When bulk BaPb3 (R-3m) is measured, the band gap is 0 eV (a metal, no gap).
Q: What does HSE12s give for the (0001) rhombohedral BaPb3 surface (No. 166) (5.7 Å thin film)?
A: The calculated VBM–CBM gap is 0.0 eV.

Q: What does HSE06 give for the (010) surface of Mg8Au3Sn2 (Cmmm) (6.8 Å film)?
A: The calculated VBM–CBM gap is 0.0 eV.

Task: estimate the HSE06 result for the (100) surface of CuCd2InS4 (I-42m) (14.1 Å film).
Answer: calculated VBM–CBM gap 1.8 eV

Q: What does HSE06 give for trigonal ordered AlAs0.25Sb0.75 (No. 156)?
A: The calculated VBM–CBM gap is 0.9 eV.

Task: estimate the r2SCAN+SOC result for rhombohedral RbWCl6 (No. 166).
Answer: calculated VBM–CBM gap 0.0 eV

Q: What does SCAN+rVV10 give for the (100) triclinic BaSiTe3 surface (No. 2) (11.3 Å thin film)?
A: The calculated VBM–CBM gap is 1.5 eV.

Task: estimate the HSE06 result for the (100) orthorhombic Cs3AuGe4 surface (No. 59) (7.1 Å thin film).
Answer: calculated VBM–CBM gap 1.1 eV

Task: estimate the HSEsol result for the (010) monoclinic Sr2Ni2As2N surface (No. 12) (4.0 Å thin film).
Answer: calculated VBM–CBM gap 0.0 eV

Q: What does r²SCAN give for the (010) orthorhombic K2AuCoO4 surface (No. 38) (4.4 Å thin film)?
A: The calculated VBM–CBM gap is 1.3 eV.

Q: What does HSE06 give for the (10-10) surface of AlNbC2 (R-3m) (9.0 Å film)?
A: The calculated VBM–CBM gap is 0.0 eV.

Q: What does r²SCAN give for the (010) surface of LiC2HO2 (P-1) (9.4 Å film)?
A: The calculated VBM–CBM gap is 3.5 eV.

Q: What does HISS give for the (110) surface of NbMo4 (I4/m) (15.0 Å film)?
A: The calculated VBM–CBM gap is 0.0 eV.